First-principles data

Formula, Symmetry, Functional, Remark, εs, experiment
orthorhombic O6 Rb1 Se2 Y1, "Pnma, #62", DFT (r2SCAN), -, 8.0, -
tetragonal K₂HgO₂ (potassium mercury oxide), "I4/mmm, #139", DFT (r2SCAN), -, 6.0, -
monoclinic Ge1 Na2 O4 Zn1, "Pc, #7", DFT (r2SCAN), -, 6.1, -
orthorhombic NiCoFeO₄ (nickel cobalt iron oxide), "Imma, #74", r2SCAN+U and HSE06, -, 9.9, -
orthorhombic B2 Be1 C2, "Pmmn, #59", DFT (r2SCAN), -, 10.0, -
rhombohedral Co₂ScSnO₆ (cobalt scandium tin oxide), "R3, #146", r2SCAN+U and HSE06, -, 12.6, -
rhombohedral barium fluorosilicate, "R3̄m, #166", DFT (r2SCAN), has imaginary modes, 7.3, -
monoclinic Na₂Ti₃Cl₈ (sodium titanium chloride), "C2/m, #12", r2SCAN+U and HSE06, -, 4.9, -
2H-MoTe2, P63/mmc, r2SCAN and r2SCAN+rVV10, -, 16.6, "static permittivity 22.3 (2H, in the basal plane, infrared reflectivity)"
tetragonal ordered Cd₀.₅Zn₀.₅Se, "I4̄2d, #122", r2SCAN and r2SCAN+rVV10, -, 9.7, -
YBi2ScO6, R3, DFT (r2SCAN), -, 30.3, -
WF5, C2/c, r2SCAN+U+rVV10 and HSE06, -, 6.0, -
rhombohedral B2 Ba1 Mn1 O6, "R3̄, #148", r2SCAN+U and HSE06, -, 10.9, -
zinc-blende magnesium sulfide, -, DFT (r2SCAN), -, 6.2, "MgS (rock salt, Fm-3m): static permittivity 11"
orthorhombic ordered Ba₀.₅Sr₁.₅Ge, "Pmc2₁, #26", DFT (r2SCAN), -, 29.0, -
TbMnO3, Pnma, r2SCAN+U and HSE06, -, 16.9, "static permittivity 19.85 (single crystal, along c, 5 K, infrared reflectivity)"